Computed values

CdCaSi2N4 (I-4, tetragonal) was studied in r²SCAN+D4, where its total (electronic + ionic) dielectric constant equals 12.3.
When BeO (wurtzite, P63mc) is measured, the static permittivity is 6.5 (293 K, at 1 MHz). beryllium oxide (F-43m, cubic) was studied in LDA, where its total (electronic + ionic) dielectric constant equals 6.8.
TaCu3S2Te2 (Cmm2, orthorhombic) (+3% uniaxial deformation along [010]) was studied in PBEsol, where its total (electronic + ionic) dielectric constant equals 8.5.
Within PBEsol, SnZnSc2O6 (R3, rhombohedral) is found to have a total (electronic + ionic) dielectric constant of 17.7.
In2TeS (Pmn21) was studied in PBEsol (remark: doubtful: it relaxed to a cell whose proportions differ from the given one's by over 8%), where its total (electronic + ionic) dielectric constant equals 24.3.
SnCdBeSiP4 (I-4, tetragonal) was studied in PBEsol, where its total (electronic + ionic) dielectric constant equals 13.5.
Within r2SCAN, MgMoN2 (P63/mmc) (+4.5% biaxial strain in the (10-10) plane, other dimensions held) is found to have a total (electronic + ionic) dielectric constant of 18.2.
SrBaTe2 (R-3m, rhombohedral) (+1.5% uniaxial deformation along [11-20]) was studied in PBEsol, where its total (electronic + ionic) dielectric constant equals 12.3.
Measurements on unstrained CuAlO2 (R-3m) find a static permittivity of 9.3 (single crystal, in the basal plane, infrared reflectance and fringe fit). 2H-copper aluminum oxide (under biaxial strain of -2.4% in the (11-20) plane) was studied in r²SCAN+D3(BJ)-ATM, where its total (electronic + ionic) dielectric constant equals 8.9.
CdAgPO4 (I-4, tetragonal) (in the unit cell of NaCdPO4) was studied in r2SCAN, where its total (electronic + ionic) dielectric constant equals 8.6.
Within PBEsol, Zn2Mg2STe3 (Pmm2, orthorhombic) (+2% uniaxial deformation along [100]) (remark: doubtful) is found to have a total (electronic + ionic) dielectric constant of 10.1.
Experiment gives unstrained BP (zincblende, F-43m) a static permittivity of 11 (300 K). Within BLYP, zincblende boron phosphide (+1% uniaxial deformation along [110]) is found to have a total (electronic + ionic) dielectric constant of 8.9.